First-principles data

cubic perovskite strontium metasilicate, neutral vacant Sr site, 40-atom cell, from the pure elements by PBEsol → ΔEf 8.28 eV
ZrSn2Se6 (space group C2/m), sheet, 2 layers by optB86b-vdW → electron affinity (EA) 5.79 eV
SnGeSe2 (space group #26) by LDA → heat of formation -0.28 eV atom⁻¹
VIr3 (space group #139), (100) surface, 9.5 Å film by PBEsol → work function φ 5.07 eV
SnGe (space group #69), (100) surface, 5.5 Å film by LDA → work function φ 4.31 eV
Ta3VO10 (space group #38), Mo substituting for Ta (site 3 of 3), 1 in 9 by HSE06 → computed energy gap between occupied and unoccupied states 2.507 eV, total magnetization of the cell 1 μB, maximum local spin moment 0.695 μB
InGa3Al2N6 (space group P3m1), neutral Li interstitial, 36-atom cell, from the pure elements by PBE+D4 (remark: doubtful: it includes the strain energy of another functional's geometry) → ΔEf 1.54 eV
TiNbB2 (space group #38), Zr substituting for Ti, 1 in 7 by PBEsol (remark: doubtful: it relaxed to a cell whose proportions differ from the given one's by over 8%) → substitution energy E_sub 0.68 eV
2H-SiC (space group P63mc), Ge substituting for C, 1 in 18 by PBEsol → unit-cell parameter a 3.121 Å, length of lattice vector c 5.131 Å, ⟨dNN⟩ (dopant site, 4-fold coordination) 2.185 Å, relative change in mean atomic volume 4.476 %
HfNb2TiC4 (space group #12), (010) surface, 6.3 Å film by LDA → electronic DOS in a window of about ±0.2 eV centered on the Fermi energy 0.495 states/eV per atom
Ge2N2O (space group #36), (010) surface, 8.7 Å film by PBEsol → average nearest-neighbor distance ⟨dNN⟩ 1.787 Å, film thickness t from the outermost nuclear positions 7.293 Å, minimum nearest-neighbour distance 1.740 Å
CoRh3Ag2Cu2 (space group #1) by PBEsol → heat of formation 0.22 eV atom⁻¹
BiSbTe3 (space group #10), two-dimensional crystal, 1 layer by HSE06 → electron affinity (EA) 4.18 eV
diindium pentatelluride (In2Te5) (space group #87) by SCAN → mean atomic volume 35.5 A^3/atom; vs experimental value: In2Te5 (C2/c): volume 35.19 Å³/atom (diffraction)
MoWN2 (space group #156), O substituting for N (site 2 of 4), 1 in 16 by PBE → substitution energy E_sub -0.23 eV
Ga5P2As3 (space group #160) by PBE → mean atomic volume 22.6 A^3/atom
PbSnSe2 (space group R-3m), (11-20) surface, 8.5 Å film by HSE06@PBE → ionization potential 4.79 eV
PbSe, (110) film, about 9 Å thick, with Mg for the outermost Pb by PBEsol → electron affinity (EA) 3.70 eV
LiAg3Pd2H4 (space group #38), (010) surface, 6.9 Å film by PBEsol → electronic DOS in a window of about ±0.2 eV centered on the Fermi energy 0.154 states/eV per atom
WMo3Te6S2 (space group #6) by LDA → effective mass of electrons 0.61 m_0
AlSc2N3 (space group #139) by r2SCAN → computed E_gap 0.67 eV
MoSi2C3 (space group #44), (010) surface, 4.8 Å film by PBEsol → work function φ 5.35 eV
BiAlS3 (space group #156), two-dimensional crystal, 1 layer by r²SCAN+D4 (remark: doubtful: it includes the strain energy of another functional's geometry) → heat of formation -0.75 eV atom⁻¹
Sc2CSe (space group #166), (11-20) surface, 5.3 Å film by PBE → average nearest-neighbor distance ⟨dNN⟩ 2.344 Å, film thickness t from the outermost nuclear positions 4.225 Å, minimum nearest-neighbour distance 2.135 Å
Hf2Au (space group #139), (001) surface, 11.5 Å film by PBEsol → electronic DOS in a window of about ±0.2 eV centered on the Fermi energy 1.383 states/eV per atom
Na2CoAlO4 (space group #12), neutral vacant Co site, 32-atom cell, from the pure elements by PBEsol → ΔEf 3.97 eV
In2BAs3 (space group #8) by PBEsol → mean atomic volume 22.4 A^3/atom
TiNbMo2 (space group #44) by PBEsol → electronic DOS in a window of about ±0.2 eV centered on the Fermi energy 0.843 states/eV per atom, ⟨vF⟩ 4.384 10⁵ m/s
TaW2S6, two-dimensional crystal by PBEsol → heat of formation -0.96 eV atom⁻¹
alpha-Ga2O3 (space group R-3c), (0001) surface, 11.2 Å film by PBE → electron affinity (EA) 4.15 eV; vs experimental value: Ga2O3 (C2/m): electron affinity 4 eV
SnGe2Sb6S3Te9 (space group Cm) by HSE06 → computed largest eigenvalue gap in the neighborhood of the Fermi level 0.202 eV, computed energy gap between occupied and unoccupied states 0.202 eV
Hf2Ta2WC5 (space group #44) by PET-MAD-S 1.6 (machine-learned potential) → heat of formation -0.72 eV atom⁻¹